Computed values

DFT (PBE) predicts that Si₇Ge [P4̄3m] has an average volume per atom of 20.9 Å³/atom.
optB88-vdW predicts that boron nitride (BN) [Fmm2] has an average volume per atom of 8.9 Å³/atom. Measurements on BN (F-43m) find a volume of 5.91 Å³/atom (diffraction).
DFT (r2SCAN) predicts that chalcopyrite silver gallium sulfide has an average volume per atom of 21.5 Å³/atom. When it is measured, the volume is 21.15 Å³/atom (diffraction).
DFT-LDA predicts that GeC₃ [P4̄m2] has an average volume per atom of 8.5 Å³/atom.
PET-MAD-S 1.6 (machine-learned potential) gives Pb₆S₃SeTe₂ [C2/m] an average volume per atom of 29.9 Å³/atom.
PET-MAD-S 1.6 (machine-learned potential) gives Nb₂TaC₃ [P3̄m1] an average volume per atom of 11.3 Å³/atom.
DFT (PBE) predicts that Zn₄Sr₃Ba₅S₁₂ [Pm] has an average volume per atom of 26.2 Å³/atom.
PET-OMat-S (machine-learned potential) gives V₃TiO₈ [Cm] an average volume per atom of 12.1 Å³/atom.